Simulation summary

Compound, Symmetry, Case, Functional, Remark, Result, measured
Pt3SeS5, R3, -, r²SCAN+D3(BJ), -, E_form -0.51 eV atom⁻¹, -
AsSe4SF, P1, -, HSE06+D3(BJ), -, me* 0.73 m0, -
VNO, P2_1/c, same cell size and shape as NbNO, HSE06, -, calculated minimum direct band gap 1.613 eV, -
Hf3TaCN3, Immm, -, r²SCAN+SOC, -, V/N 11.5 A^3/atom, -
SrCrO4, I4_1/amd, -, r2SCAN, -, E_form -2.48 eV atom⁻¹, "SrCrO4 (monoclinic, P21/c): formation enthalpy = -1435 kJ/mol"
Al2NP, Pmn2_1, +1.5% (001) biaxial strain, PBEsol, -, V/N 14.9 A^3/atom, -
VTiSi, I4/mmm, -, r²SCAN+SOC, -, density of states within about 0.2 eV of the Fermi energy 0.775 states/eV per atom, -
Ac4Se3STe2, Cm, -, HSE06, -, E_form -2.20 eV atom⁻¹, -
SrZn5, P6/mmm, -, optB86b-vdW, -, density of states within about 0.2 eV of the Fermi energy 0.406 states/eV per atom, -
trigonal Se, -, -3% (0001) biaxial strain, LDA, doubtful: it relaxed to a cell whose proportions differ from the given one's by over 8%, V/N 21.9 A^3/atom, unstrained Se (P3221): volume = 27.10 Å³/atom (diffraction)
SrAsH, R3m, -, PET-OMat-S (machine-learned potential), -, E_form -0.72 eV atom⁻¹, -
Zn2Sn2Bi3As, C2, -, r2SCAN, -, density of states within about 0.2 eV of the Fermi energy 0.035 states/eV per atom, -
In2GaAl2Sb5, Imm2, -, r2SCAN, -, density 5.069 g cm⁻³; mean NN distance 2.710 Å; length of lattice vector a 4.464 Å; lattice constant b 4.468 Å; unit-cell parameter c 31.60 Å; average of the 4 shortest interatomic distances from the Sb site 2.737 Å, -
MgGeO3, R32, -, PBEsol, -, me* 0.30 m0, -
CuAlSe2, P42/m, +1.5% biaxial strain in the (001) plane, HSE06, -, length of lattice vector a 6.194 Å; unit-cell parameter c 6.173 Å; density 3.484 g cm⁻³; mean NN distance 2.324 Å; minimum distance from Se to its nearest neighbors 2.293 Å; longest Se–neighbour distance in the first coordination sphere 2.415 Å, "unstrained CuAlSe2 (chalcopyrite, I-42d): density = 4.7 g/cm³"
ScS2, C2/m, -, BEEF-vdW, -, V/N 20.0 A^3/atom, -
HfTi2Au2NiAl3, Amm2, on the lattice of HfTi2Rh2NiAl3, HSE06, -, density of states within about 0.2 eV of the Fermi energy 0.385 states/eV per atom, -
HfCr2N, P4/nmm, same cell size and shape as HfV2N, HSE06, -, calculated band gap 0.00 eV, -
InAl5P4As2, P3m1, -, PBEsol, -, elastic stiffness c13 42.49 GPa; elastic stiffness c33 151.4 GPa; elastic stiffness c44 35.02 GPa; ν (Hill average) 0.279; Vickers hardness HV from an empirical formula 6.097 GPa; isotropic aggregate VP 6.325 km/s, -
ZrS2, C2/m, -, optB88-vdW, -, calculated minimum direct band gap 1.016 eV, -
YZrIn4, F-43m, -, AM05, -, density of states within about 0.2 eV of the Fermi energy 0.512 states/eV per atom, -
B2PSb, P-4m2, -, PET-MAD-S 1.6 (machine-learned potential), -, V/N 14.6 A^3/atom, -
MgCdSi2Sb2As2, C2, -, Hartree-Fock, -, V/N 28.1 A^3/atom, -
CaLiSn, I4/mmm, -, PBEsol, -, V/N 25.3 A^3/atom, -